| crystal | symmetry | system | functional | volume [Å³/atom] | expt. |
|---|---|---|---|---|---|
| A15 Zr3Au | - | - | PBEsol | 20.2 | volume = 20.64 Å³/atom (diffraction) |
| delta′-dititanium nitride | - | - | AM05 | 12.3 | volume = 12.58 Å³/atom (diffraction) |
| trigonal Ca3STe2 | No. 164 | - | PBEsol | 28.0 | - |
| orthorhombic Zr2Co2Cu | No. 71 | - | EAM (force field) | 15.3 | - |
| tetragonal ordered Ti0.5Zr0.5TaSi | No. 107 | - | r2SCAN+SOC | 17.4 | - |
| monoclinic CaY3Pt4Zn2 | No. 5 | - | PBEsol | 20.1 | - |
| Ba2LuAuO6 | Fm-3m | - | PBEsol | 14.1 | - |
| trigonal InSnSb | No. 156 | uniaxial strain ε = -0.75% along [0001] | PBEsol | 28.4 | - |